Computed values

* LiSiB (space group F-43m, #216): DD-RSH-CAM computed band gap 0.61 eV
* zinc blende ZnO, temperature: 300: Boltzmann equation in the hybrid HSE06 mean lattice thermal conductivity at 300 K by the Boltzmann equation in HSE06 59.70 W/(m K), lattice thermal conductivity in its worst direction at 300 K by the Boltzmann equation in HSE06 59.70 W/(m K), ratio of the best direction's lattice thermal conductivity to the worst's at 300 K by the Boltzmann equation in HSE06 1.00, mean width of the phonons, as a share of their frequency, at 300 K by the Boltzmann equation in HSE06 0.82 %, share of the lattice thermal conductivity that is tunnelling between modes at 300 K by the Boltzmann equation in HSE06 0.66 %; vs experimental value: ZnO (P63mc): thermal conductivity = 60 W/(m K) (300 K)
* Sr2Au3Bi (space group Fmmm, #69): r2SCAN meta-GGA energy of formation -0.79 eV/atom
* ilmenite-type CaSnO3, temperature: 300: Boltzmann equation in the hybrid HSE06 mean lattice thermal conductivity at 300 K by the Boltzmann equation in HSE06 11.92 W/(m K), lattice thermal conductivity in its worst direction at 300 K by the Boltzmann equation in HSE06 9.13 W/(m K), ratio of the best direction's lattice thermal conductivity to the worst's at 300 K by the Boltzmann equation in HSE06 1.46, mean width of the phonons, as a share of their frequency, at 300 K by the Boltzmann equation in HSE06 1.49 %, share of the lattice thermal conductivity that is tunnelling between modes at 300 K by the Boltzmann equation in HSE06 2.40 %; vs experimental value: CaSnO3 (Pnma): thermal conductivity = 0.0327 W/(cm K) (ceramic, 318.7 K, sample density 5.08 g/cm3, water absorption 0.57%, longitudinal heat flow)
* Sn4As3 (space group I-43d, #220): r2SCAN+rVV10, from the Fermi surface mean plasma frequency 3.85 eV
* InSbSe4 (space group P2/m, #10): Boltzmann equation in r2SCAN (remark: relaxed again to a c axis 18% longer than its try's) share of the lattice thermal conductivity that is tunnelling between modes at 300 K by the Boltzmann equation in r2SCAN 2.62 %, mean width of the phonons, as a share of their frequency, in r2SCAN with dispersion forces at 300 K 2.1 %
* α-Al2O3: DD-RSH-CAM computed excess of the least direct gap over the band gap by DD-RSH-CAM 0.00 eV
* ScNbGaC (space group P-6m2, #187): GGA-PBEsol logarithmic mean energy of the phonons that couple 20.3 meV, product of λ and the phonons' mean square energy 392 meV²
* ScWC2 (space group R-3m, #166), (10-14) surface: r2SCAN meta-GGA work function 3.75 eV
* MgNi2F6 (space group P-31m, #162), (10-11) surface: r2SCAN+U ionization energy 8.15 eV
* CuHg2InS4 (space group Pmn21): r2SCAN meta-GGA shear modulus 20 GPa, Young's modulus 54 GPa
* cadmoselite (CdSe): r2SCAN+rVV10 volume 28.4 Å³/atom; vs experimental value: volume = 28.05 Å³/atom (diffraction)